First-principles data

[r2SCAN] MgZn2As2 in No. 164 (remark: without LO-TO splitting): maximum zone-center phonon frequency (no LO-TO splitting) = 240 cm⁻¹
[PBEsol+DMFT] Fe4Pt4AlGa in P2/m: largest screened d-shell local moment in the paramagnetic phase = 2.273 Bohr magnetons, largest instantaneous d-shell magnetic moment = 2.611 Bohr magnetons
[LDA] ZrSe2 in No. 186 (remark: without LO-TO splitting): maximum zone-center phonon frequency (no LO-TO splitting) = 264 cm⁻¹
[PBEsol] Sr2SiGeN4 in No. 82: v_L (polycrystal) = 6.498 km/s, transverse wave speed c_T in a polycrystalline solid = 3.603 km/s, elastic-constant Debye temperature T_D = 501.1 K
[r2SCAN+SOC] PtMn in No. 221 (remark: not the ground state): near-Fermi-level density of states (DOS, window half-width ≈ 0.2 eV) = 0.380 states/eV per atom, maximum site-projected spin moment = 4.095 Bohr magnetons, largest orbital moment magnitude on any atom = 0.065 Bohr magnetons [experiment: PtMn (P4/mmm): ordered moment = 4.3 μB (for Mn, neutron diffraction)]
[PBEsol] CsRbIn2O4 in No. 82: G_Hill = 15.67 GPa, VRH Young's modulus = 42.30 GPa, c11 = 102.2 GPa, c12 = 36.89 GPa, c13 = 39.00 GPa, c33 = 40.86 GPa
[PBEsol] SrAuF5 in No. 2 (remark: doubtful): conduction-band effective mass = 2.08 m_0
[HISS] RuCuAl2 in No. 160: average volume per atom = 13.8 Å3/atom
[mBEEF] SrPdF6 in Fm-3m, +2% biaxial strain in the (001) plane: average volume per atom = 20.7 Å3/atom
[rVV10] Hf3TeSe5 in No. 157 (remark: without LO-TO splitting): maximum zone-center phonon frequency (no LO-TO splitting) = 201 cm⁻¹
[LDA] WPd2In in P4/mmm: average volume per atom = 15.5 Å3/atom
[r2SCAN] Fr2KSbH2F4 in No. 139: conduction-band effective mass = 0.73 m_0
[PBEsol] Ta3Ti3N4 in No. 99: c33 = 369.0 GPa, c44 = 96.01 GPa, ν_VRH = 0.295, v_L (polycrystal) = 6.416 km/s, transverse wave speed c_T in a polycrystalline solid = 3.461 km/s, elastic-constant Debye temperature T_D = 508.4 K
[PET-OMAD-S (machine-learned potential)] half-Heusler HfIrBi in F-43m: K_0 = 127 GPa
[rVV10] ZnPbSSe in No. 187: formation enthalpy = -0.51 eV/atom
[PBEsol+D3] CsHgF in P4/nmm: K_0 = 37 GPa
[r2SCAN] rock-salt GaN: formation enthalpy = -0.18 eV/atom [experiment: GaN (P63mc): formation enthalpy = -130 kJ/mol (a quantity whose measured values have been debated)]
[r2SCAN] Ti3Pt3Pb2Si in No. 156, at the lattice parameters of Ti3Pt3Ge2Si: computed lowest direct band-gap energy E_dir = 1.442 eV
[PET-OMAD-S (machine-learned potential)] HgInBiSe in No. 160: c44 = 9.85 GPa, ν_VRH = 0.364, v_L (polycrystal) = 2.680 km/s, transverse wave speed c_T in a polycrystalline solid = 1.241 km/s, elastic-constant Debye temperature T_D = 129.2 K
[r2SCAN] PtNiCoAl3 in No. 99 (remark: without LO-TO splitting): maximum zone-center phonon frequency (no LO-TO splitting) = 376 cm⁻¹
[r2SCAN] Zr2RuIn in No. 123: near-Fermi-level density of states (DOS, window half-width ≈ 0.2 eV) = 0.772 states/eV per atom, average electron speed at the Fermi level = 2.866 10⁵ m/s
[PBEsol] MgZnSi2As4 in Pc (remark: without LO-TO splitting): maximum zone-center phonon frequency (no LO-TO splitting) = 400 cm⁻¹
[vdW-DF2] V3PdCu in Fmm2: average volume per atom = 14.4 Å3/atom
[HSE06] Cd2PbS2Te in No. 44: frequency of the lowest Γ-point optical mode (negative values denote imaginary frequencies) = 30.41 cm⁻¹
[TM] CsI2Cl in No. 166: average volume per atom = 41.6 Å3/atom
[HSE06] Cs2AcLaSe4 in No. 10: computed lowest direct band-gap energy E_dir = 3.066 eV, m_h* (harmonic average over directions) = 0.623 m_0, G_Hill = 17.87 GPa, VRH Young's modulus = 45.10 GPa, ν_VRH = 0.262, v_L (polycrystal) = 3.256 km/s
[HLE17] Cd3Mg2Se5 in R3m, +3.6% shear strain between [1-100] and [11-20]: computed lowest direct band-gap energy E_dir = 1.858 eV
[PBEsol] BaCaGa4O8 in No. 44, P = 15 GPa: average volume per atom = 12.2 Å3/atom [experiment: BaCaGa4O8 (Imm2) at ambient pressure: volume = 14.01 Å³/atom (293 K, diffraction)]
[r2SCAN] Mg2SiS4 in Fd-3m: relative permittivity ε_r (electronic contribution, averaged over directions) = 5.287, mean long-wavelength refractive index = 2.299, Δn (n_e − n_o) = 0.000
[LDA] Ga7P2Bi2Sb3 in No. 160 (remark: doubtful: it includes the strain energy of another functional's geometry): formation enthalpy = -0.07 eV/atom
[HSE06+D3] AsSeCl in No. 156, (0001) in-plane biaxial strain of +1.5%: computed band gap = 1.68 eV
[r2SCAN] MgCdAs4 in F222: average volume per atom = 24.8 Å3/atom